Calculated properties

Compound & Space group & System & Functional & Remark & Result & experiment \\
\hline
BaSrCu2O4 & #123 & - & r²SCAN & without spin-orbit coupling & calculated band gap 0.06 eV & - \\
kotoite-type trimagnesium diborate & - & - & r2SCAN+rVV10 & - & volume 9.2 Å³ per atom & volume = 9.29 Å³/atom (diffraction) \\
TlLa3O6 & #36 & - & r²SCAN & - & formation energy -2.98 eV per atom & - \\
Ag3FeV2O8 & #15 & - & r2SCAN+U & - & formation energy -1.58 eV per atom & - \\
Ni2V4O9 & #9 & - & HSE06 & - & largest atomic moment 1.67 μB; magnetisation 0.16 T; lead of parallel spins over the best other order -20 meV per magnetic atom & - \\
CuCdGaS3 & #8 & - & AFQMC on cohesion (with the RPA's size correction) & - & cohesive energy by AFQMC 3.547 eV per atom; share of the cohesive energy that comes from correlation 43 % & - \\
KSbS2 & #15 & - & r2SCAN+rVV10 & - & density 3.26 g/cm³; energy above competing phases -24 meV/atom; cohesive energy 3.34 eV/atom & density = 3.26 g/cm³ (monoclinic, X-ray density) \\
Zr2MoIn & #225 & - & r²SCAN & - & formation energy -0.19 eV per atom & - \\
ZnPtTeO6 & #163 & - & r2SCAN+rVV10 & - & bulk modulus 157 GPa & - \\
KLi2YI6 & #146 & - & r2SCAN+rVV10 & - & shear modulus 7 GPa; Young's modulus 18 GPa & - \\
arcanite (dipotassium sulfate) & - & - & diffusion Monte Carlo on cohesion (with LDA's fixed nodes, against r2SCAN) & - & correction by diffusion Monte Carlo to the cohesive energy -0.07 eV per atom & - \\
CdTe (cadmium(II) telluride) & - & - & r2SCAN+rVV10 & - & density 5.75 g/cm³; cohesive energy 2.43 eV/atom & density = 5.85 g/cm³ (300 K), cohesive energy = 2.2 eV per atom \\
HfTi3N4 & R-3m & double counting: following, bands: pbesol, kelvin: 600 & PBEsol+DMFT at 600 K & - & magnetic ions' share of the states at the poorer edge of the gap by DMFT, taken as 0 if there is no gap or a wide band sets it 0.00 % & - \\
Ca7Zr(BO3)6 & #148 & - & r²SCAN & - & volume 12.3 Å³ per atom & - \\
SrCa4(PO4)3F & #11 & - & r²SCAN & - & volume 12.8 Å³ per atom & - \\
ScV2O6 & #8 & - & r2SCAN+U & - & bulk modulus 139 GPa & - \\
Fe3Cu(111) & #221 & - & r²SCAN & - & work function 4.84 eV & - \\
CaF2 (calcium difluoride) & #225 & (110) surface plane & r²SCAN & - & surface energy 0.66 J/m² & CaF2 (Fm-3m): surface energy = 0.45 J/m² (298 K) \\
NdCu2Al & #62 & - & r²SCAN & - & volume 18.3 Å³ per atom & - \\
HfTiC2 & #141 & - & r²SCAN & - & volume 11.4 Å³ per atom & - \\
Ag2I3Br & #11 & - & r2SCAN+rVV10 & - & shear modulus 5 GPa; Young's modulus 15 GPa & - \\
LiAgF3 & Cmmm & (001) surface & r²SCAN & - & surface energy 0.46 J/m² & - \\
chalcopyrite magnesium silicon arsenide & - & - & a photovoltaic cell's simulation (drift-diffusion, with HSE06's gap and AMSET on r2SCAN's bands) & - & cell efficiency under the lamp 3.69 %; fill factor under the lamp 72 %; short-circuit current per watt under the lamp 73 mA/W; open-circuit voltage under the lamp 0.71 V & - \\
Ca5TeS4 & #139 & - & diffusion Monte Carlo on cohesion (with LDA's fixed nodes, against r2SCAN) & - & correction by diffusion Monte Carlo to the cohesive energy -0.17 eV per atom & - \\
MnC4N4H20Te2 & #2 & - & HSE06 & - & calculated least direct gap 2.53 eV & - \\
Ag2HgSnSe2S2 & C2 & - & r2SCAN+rVV10 & - & volume 25.7 Å³ per atom & - \\
NbFeB & #189 & - & r²SCAN & - & shear modulus 169 GPa; Young's modulus 410 GPa & - \\
MgBe2Se3 & #9 & - & r²SCAN & - & formation energy -1.07 eV per atom & - \\
WSi & #129 & - & r²SCAN & - & density 12.58 g/cm³; energy above competing phases 6 meV/atom; cohesive energy 6.55 eV/atom; states at Fermi level 0.19 per eV per atom & - \\
WRu5Si4 & #166 & - & r²SCAN & - & formation energy -0.39 eV per atom & - \\
Ti3MoN4 & Pm-3m & - & r²SCAN & - & bulk modulus 312 GPa & - \\
Cu2SnSeS2 & Cmc21 & - & HSE06 & - & calculated least direct gap 0.61 eV; calculated band gap with spin-orbit coupling 0.61 eV & - \\